Computed values

B2CTe in I-42d
functional: r2SCAN meta-GGA
me*: 0.26 mₑ

MgZnS2 in P-4m2, +2% biaxial strain in the (001) plane
functional: PET-OMat-S (machine-learned potential)
energy difference ΔE with respect to the unstrained lattice: 3.745 meV/atom
mean biaxial stress (tension positive): 1.368 GPa

indium phosphide
functional: DFT (PBEsol)
remark: without LO-TO splitting
highest optical phonon frequency at Γ: 296 cm^-1
experiment: highest zone-centre phonon = 306.9 cm⁻¹ (zinc blende (B3), confocal micro-Raman)

BeHg3TeS3 in R3m, -0.8% uniaxial strain along [1-100]
functional: DFT (PBEsol)
energy difference ΔE with respect to the unstrained lattice: 0.231 meV/atom
σ (uniaxial, tension positive): -0.385 GPa

MnP-type SnPd
functional: PBEsol+DMFT
maximum long-time d-shell magnetic moment in the paramagnetic phase: 0.000 μ_B
highest instantaneous on-site magnetic moment of the d electrons: 0.708 μ_B
quasiparticle mass renormalisation: 1.010

Ca3PbS4 in P4/mmm, at 6 GPa
functional: r2SCAN meta-GGA
remark: doubtful: two programs disagree under PBEsol
one-third of the trace of the high-frequency dielectric tensor: 7.212
directionally averaged long-wavelength refractive index: 2.685

TiTaNbAl5 in P4/mmm
functional: DFT (PBEsol)
average volume per atom: 16.0 Å^3/atom

PbGe3 in I-42d
functional: HSE06 hybrid DFT
average volume per atom: 26.9 Å^3/atom

InAlBaO4 in P6_3
functional: PBEsol+D3(BJ)
remark: doubtful
hole effective mass (harmonic mean over directions): 2.295 mₑ

GaIrMg in I4mm, +1% isotropic strain within the (001) plane
functional: DFT (PBEsol)
remark: without LO-TO splitting
highest optical phonon frequency at Γ: 323 cm^-1

CdSc2O4 in R3m
functional: r2SCAN meta-GGA
remark: without LO-TO splitting
highest optical phonon frequency at Γ: 618 cm^-1

TiNb2Al9 in Fmmm, at 10 GPa
functional: DFT-LDA
average volume per atom: 14.3 Å^3/atom